Calculated properties

Crystal	Symmetry	Theory	Remark	Highest optical phonon frequency at Γ [cm^-1]	measured
lead(II) sulfide (PbS)	Cmcm	r²SCAN+rVV10	without LO-TO splitting	218	PbS (Fm-3m): highest zone-centre phonon 65 cm⁻¹ (at 300 K)
PrCd3P3	P63/mmc	DFT-r2SCAN	without LO-TO splitting	311	-
Ba2LuNbO6	Fm-3m	DFT-r2SCAN	has imaginary modes; without LO-TO splitting	805	-
BaLaNiNbO6	P1	r²SCAN+U	without LO-TO splitting	759	-
UCl3F	C2/m	r²SCAN+rVV10	without LO-TO splitting	443	-
CsNa2Cl3·2H2O	C2/c	DFT-r2SCAN	without LO-TO splitting	3572	-
Na2UTe2O10	C2/m	DFT-r2SCAN	without LO-TO splitting	838	-
Sm2Tc2O7	Fd-3m	DFT-r2SCAN	without LO-TO splitting	724	-
SrMgNiH4	P213	DFT-r2SCAN	without LO-TO splitting	1615	-
MnAlF5	Cmcm	r²SCAN+U	without LO-TO splitting	733	-
Sr2GeTe4	P21/m	r²SCAN+rVV10	has imaginary modes; without LO-TO splitting	239	-
CuCr3(PO4)4	Pm	r²SCAN+U	without LO-TO splitting	1150	-
nickel metaphosphate (NiP2O6)	C2/c	r²SCAN+U	without LO-TO splitting	1342	-
half-Heusler HoNiSb	-	DFT-r2SCAN	without LO-TO splitting	177	-
SrTeSe2	Pmn21	r²SCAN+rVV10	without LO-TO splitting	204	-
AuSb2S2	P21/m	r²SCAN+rVV10	has imaginary modes; without LO-TO splitting	321	-
ScSnF7	P21/c	DFT-r2SCAN	without LO-TO splitting	671	-
BaNi(SeO4)2	R-3	r²SCAN+U	without LO-TO splitting	886	-
BaSb2Xe5F22	Fmmm	DFT-r2SCAN	has imaginary modes; without LO-TO splitting	653	-
Zr2Pt2AlBi	I-42d	DFT-r2SCAN	without LO-TO splitting	301	-
Cs2MnTiSe4	Fddd	r²SCAN+rVV10	without LO-TO splitting	366	-
La3Pd4Zn4	Immm	DFT-r2SCAN	without LO-TO splitting	186	-
Ba(OH)I·4H2O	P-1	r²SCAN+rVV10	without LO-TO splitting	3698	-
AlWO4	Cmmm	PBEsol+U	without LO-TO splitting	851	-